The (310) surface plane of monoclinic WB3 (C2/m) was studied in r2SCAN meta-GGA, where its surface energy equals 2.40 J/m2.

Experimentally, Li2Te (Fm-3m) has a formation enthalpy of -85 kcal/mol (298 K). antifluorite Li2Te was studied in r2SCAN meta-GGA, where its formation energy equals -1.20 eV/atom.

Within r2SCAN meta-GGA, orthorhombic Al3As2P (Cmc2_1) is found to have a formation energy of -0.66 eV/atom.

NiO/NiO/NiO/Ag(100) at −0.2% strain was studied in VASP (PBE+U), where its work function equals 3.53 eV, its ordering energy equals 60.8 meV and its work of separation equals 0.462 J/m².

Within PySCF (B3LYP, small basis), SiH2(NMe2)2, 100 °C is found to have a reaction energy on oxide of -0.64 eV, a log10 of the selectivity for oxide of 9.27, a log10 of the exposure that coats the hole, in Pa·s of 8.32 and a log10 of the slower surface's coated share of -8.79.

In experiments on RbOH (orthorhombic), the formation enthalpy is -1.43 eV/atom (298 K). orthorhombic RbOH (Pnma) was studied in PBE0, where its formation energy equals -1.30 eV/atom.

Within GGA-PBE, the (011) surface plane of orthorhombic LiBa2Pt2 (Immm) is found to have a surface energy of 0.47 J/m2.

Si: silicon with 1 O and 3 H added, in charge state −1, structure 68ca76 was studied in r2SCAN meta-GGA, where its energy from the start equals -0.90 eV.

Sr6YSc(BO3)6 (R-3) was studied in NEVPT2, where its energy of Cr³⁺'s ⁴T2 band equals 2.06 eV and its energy of Cr³⁺'s ⁴T1(F) band equals 3.07 eV.

Measurements on RhPb2 (I4/mcm) find a volume of 21.64 Å³/atom (diffraction). Within r2SCAN meta-GGA, tetragonal RhPb2 (I4/mcm) is found to have a volume of 22.2 Å³/atom.

Within r2SCAN meta-GGA, orthorhombic NaTaO3 (Pnma) is found to have an electronic permittivity by r2SCAN of 4.75.

Within r2SCAN meta-GGA, Ra3CoScO6 (Cmcm) is found to have a density of 7.70 g/cm³ and a cohesive energy of 5.35 eV/atom.

Within r²SCAN+rVV10, the (100) surface plane of half-Heusler ThNiSn (different surface termination, without spin polarization) (remark: may be polar) is found to have a surface energy of 1.53 J/m2.

Experimentally, LaS (Fm-3m) has a volume of 25.08 Å³/atom (diffraction). rocksalt LaS (Fm-3m) was studied in r²SCAN+rVV10, where its volume equals 25.2 Å³/atom.

Within r2SCAN meta-GGA, tetragonal K6Zn2O5 (P4_2/mnm) is found to have a net magnetic moment of 0.00 μB/atom.

The (100) surface plane of sulvanite-type Cu3TaS4 was studied in HSE06, with the vacuum from r²SCAN+rVV10, where its ionisation energy by HSE06 equals 5.26 eV and its electron affinity by HSE06 at the most stable face equals 2.35 eV.

Within r2SCAN meta-GGA, orthorhombic Na6Li2Ti7O18 (C222_1) is found to have a calculated band gap of 3.27 eV.

AcZn3P3 (Pnma) was studied in r²SCAN+rVV10, where its net magnetic moment equals 0.00 μB/atom.

Within G0W0 with the Bethe-Salpeter equation (from r²SCAN), rhombohedral KYO2 (R-3m) is found to have a calculated optical gap by G0W0 and the Bethe-Salpeter equation of 5.83 eV, an energy of the lowest direct exciton by G0W0 and the Bethe-Salpeter equation of 5.83 eV and a calculated binding energy of the exciton that the optical gap counts of 0.68 eV.

Hg displaced from its lattice site in InAs at −1.1% strain was studied in VASP (LDA), where its displacement threshold equals 6.85 eV, its least electron energy that displaces equals 438 keV, its barrier against return equals 0.303 eV and its pair's relaxation volume equals -18.0 Å³.

The (2-1-12) surface plane of trigonal PbCdTeO6 (P312) was studied in band alignment in G0W0 (on r²SCAN's bands), where its ionisation energy by G0W0 at the most stable face equals 8.96 eV and its electron affinity by G0W0 equals 6.51 eV.

tetragonal Hf2Si2TeS (P4mm) was studied in r²SCAN+rVV10, where its density equals 8.29 g/cm³, its energy above competing phases equals 40 meV/atom, its cohesive energy equals 5.78 eV/atom and its states at Fermi level equals 0.10 per eV per atom.

Within r2SCAN meta-GGA, tetragonal CaUCoSi6 (P4mm) is found to have a net magnetic moment of 0.00 μB/atom.

Within VASP (PBE, half hole), a surface of Si–CH2–Si dimers terminated by H (left) and CH3 (right), strained by +1 percent is found to have a Si 2p shift of the left atom of 0.43 eV and a Si 2p shift of the right atom of 0.67 eV.